Simulation summary

compound	symmetry	system	theory	remark	result	expt.
tetragonal Cd4CsP3	P4/mmm, No. 123	neutral H(i) center, supercell of 32 atoms	r2SCAN meta-GGA	-	maximum atomic displacement in the host lattice 0.420 Å	-
orthorhombic Ca2Ga2O5	Ima2, No. 46	Zr(Ga) center (4-fold site), 1 out of 8	DFT (PBEsol)	-	energy of substitution -1.33 eV	-
monoclinic F2I2O6Sn	P21, No. 4	sheet, 1-layer	HISS	-	theoretical E_g 5.84 eV	bulk F2I2O6Sn (P21): band gap = 4.08 eV
orthorhombic CdTe3Zn2	Cmc21, No. 36	(100)-oriented surface, 13.1 Å thick layer	DFT (PBEsol)	-	electron affinity (EA) 3.63 eV	-
RaN2	C2/c	(010) surface, 8.9 Å film	r2SCAN meta-GGA	-	E_surf 0.63 J m-2	-
monoclinic Gd3O12Sc4Y	Pm, No. 6	-	SevenNet-l3i5+D3(BJ) (machine-learned potential)	-	volume 12.5 Å³/atom	-
Zn3Sb2	P-1	(100) surface, 12.7 Å film	HSE06 hybrid DFT	doubtful: it includes the strain energy of another functional's geometry	E_surf 0.32 J m-2	-
K2CdSbH	P21/m	-	AM05	-	electron band mass 0.27 m_e	-
AlB2-type zirconium boride	P6/mmm, No. 191	(10-11)-oriented surface, 8.6 Å thick layer	DFT (PBEsol)	-	WF 4.24 eV	ZrB2 (P6/mmm): work function = 3.74 eV (298 K)
monoclinic IS2SbSr	P21/m, No. 11	(110)-oriented surface, 8.4 Å thick layer	SOGGA	-	IP 5.95 eV	-
trigonal Cu2PtC6N8H6	P-3m1, No. 164	Ag(Cu) center, 1 out of 6	PBE0-1/3	-	theoretical widest band gap in the vicinity of the Fermi level 5.460 eV; theoretical highest occupied to lowest unoccupied eigenvalue gap 5.460 eV	-
tetragonal InMg2SnSr	I4mm, No. 107	(100)-oriented surface, 4.7 Å thick layer	r2SCAN+SOC	doubtful: it includes the strain energy of another functional's geometry	E_surf 0.79 J m-2	-